Simulation summary

In3AsTe3 (Cm), T = 600 K; r2SCAN+rVV10; lattice thermal conductivity (a) 0.83 W/(m K); lattice thermal conductivity (b) 1.4 W/(m K); lattice thermal conductivity (c) 0.82 W/(m K)
CrVAsO6 (P4_2nm); r2SCAN+U; calculated band gap 1.14 eV
LaPdSbO6 (P-31c), electron carriers; HSE06+SOC; Seebeck coefficient at 600 K (doping 1e+18 per cm³) -776 μV/K; Seebeck coefficient at 600 K (doping 1e+19 per cm³) -578 μV/K; Seebeck coefficient at 600 K (doping 1e+20 per cm³) -379 μV/K; Seebeck coefficient at 600 K (doping 1e+21 per cm³) -180 μV/K
AgMnTiS4 (Imma); DFT-r2SCAN (remark: has imaginary modes; without LO-TO splitting); top optical phonon 376 cm⁻¹
Sr3GeO5 (P4/ncc), electron carriers; r2SCAN+SOC; Seebeck coefficient at 900 K (doping 1e+18 per cm³) -523 μV/K; Seebeck coefficient at 900 K (doping 1e+19 per cm³) -327 μV/K; Seebeck coefficient at 900 K (doping 1e+20 per cm³) -147 μV/K
antarcticite (CaCl2·6H2O), hole carriers; r2SCAN+SOC; highest power factor over relaxation time (300 K) 16 ×10¹⁰ W/(m K² s); highest power factor over relaxation time (600 K) 25 ×10¹⁰ W/(m K² s); highest power factor over relaxation time (900 K) 28 ×10¹⁰ W/(m K² s)
TbNi4B (P6/mmm); DFT-r2SCAN; resistivity at 300 K 18.0 μΩ cm
Sr2Cu3O4Cl2 (I4/mmm), T = 300 K; DFT-r2SCAN; frequency below which heat is carried (50%) 63 cm-1; frequency below which heat is carried (90%) 283 cm-1
ZnSnF4 (P1); DFT-r2SCAN; isochoric specific heat at 298 K 0.511 J/(g K)
MnP-type RhAs; DFT-r2SCAN; thermal expansion at 300 K (a) 8.9 ppm/K; thermal expansion at 300 K (b) 8.6 ppm/K; thermal expansion at 300 K (c) 16.0 ppm/K
BaB2O4 (R-3c); DFT-r2SCAN; electronic permittivity 2.62; ionic permittivity 4.32; refractive index 1.62; birefringence 0.119; reflectance below the gap 0.056; electronic polarisability 8.35 Å³ per formula unit [observed: refractive index = 1.53 (powder, at 589 nm, along c, grain immersion in white light), size of the birefringence = 0.15 (α, single crystal, at 266 nm)]
SrP3 (C2/m); DFT-r2SCAN; mean phonon frequency 234 cm-1; Debye temperature of the mean phonon frequency 449 K; widest phonon gap 42 cm-1; zero point energy 43.5 meV/atom; isochoric specific heat at 298 K 0.486 J/(g K)
α-Ni2P2O7, T = 600 K; r2SCAN+U; frequency below which heat is carried in 100 nm grains (50%) 75 cm-1; frequency below which heat is carried in 100 nm grains (90%) 217 cm-1
SrBiCuS3 (Pnma); DFT-r2SCAN; electronic permittivity 8.42; ionic permittivity 30.8; refractive index 2.90; birefringence 0.085; reflectance below the gap 0.238; electronic polarisability 22.9 Å³ per formula unit
PdAlCr4S8 (I-4m2), T = 600 K; DFT-r2SCAN; lattice thermal conductivity within one 100 nm grain (a) 2.8 W/(m K); lattice thermal conductivity within one 100 nm grain (b) 2.8 W/(m K); lattice thermal conductivity within one 100 nm grain (c) 2.4 W/(m K)
BaCo(PO4)2 (R-3), at 300 K; r2SCAN+U; lattice thermal conductivity 5.6 W/(m K); isotopically pure lattice thermal conductivity 5.6 W/(m K); lattice thermal conductivity in 100 nm grains 4.1 W/(m K); lattice thermal diffusivity 2.5 mm²/s; isochoric heat capacity 2.26 MJ/(m³ K); heat capacity weighted anharmonic linewidth percent of frequency 1.6
BaFe2O4 (Cmc2_1); r2SCAN+U and HSE06; elastic constant (C11) 101 GPa; elastic constant (C12) 50.9 GPa; elastic constant (C13) 38.6 GPa; elastic constant (C22) 140 GPa; elastic constant (C23) 70.3 GPa; elastic constant (C33) 119 GPa
Ba2Ca2BiSbO (I4mm); r2SCAN+rVV10 and r2SCAN (remark: signs depend on the cell's orientation); piezoelectric strain coefficient (d15) 0.6 pC/N; piezoelectric strain coefficient (d31) -0.9 pC/N; piezoelectric strain coefficient (d33) 2.6 pC/N
Li6WN4 (P4_2/nmc); DFT-r2SCAN; mean longitudinal polar phonon 83 meV
Tl3BO3 (P63/m); DFT-r2SCAN; volume 20.1 Å³ per atom [observed: volume = 20.09 Å³/atom (diffraction)]
enargite-type Cu3PS4, hole carriers; HSE06+SOC; Seebeck coefficient at 600 K (doping 1e+18 per cm³) 656 μV/K; Seebeck coefficient at 600 K (doping 1e+19 per cm³) 459 μV/K; Seebeck coefficient at 600 K (doping 1e+20 per cm³) 271 μV/K; Seebeck coefficient at 600 K (doping 1e+21 per cm³) 125 μV/K
CsNdS2 (R-3m); r2SCAN+rVV10 and r2SCAN; electron Frohlich coupling 2.00; electron polaron binding 67 meV; electron polaron mass 0.76 m_e; hole Frohlich coupling 2.60; hole polaron binding 87 meV; hole polaron mass 1.6 m_e
Ca2Mn2O2SeS (Cm); DFT-r2SCAN; rms displacement at 298 K (Ca, a) 0.104 Å; rms displacement at 298 K (Ca, b) 0.090 Å; rms displacement at 298 K (Ca, c) 0.097 Å; rms displacement at 298 K (Mn, a) 0.102 Å; rms displacement at 298 K (Mn, b) 0.106 Å; rms displacement at 298 K (Mn, c) 0.107 Å
InAsS3 (Cmc2_1); r2SCAN+rVV10 and r2SCAN; strongest infrared line 139 cm-1; strongest infrared line's intensity 932 km/mol; total infrared intensity 3007 km/mol; highest polar longitudinal frequency 357 cm-1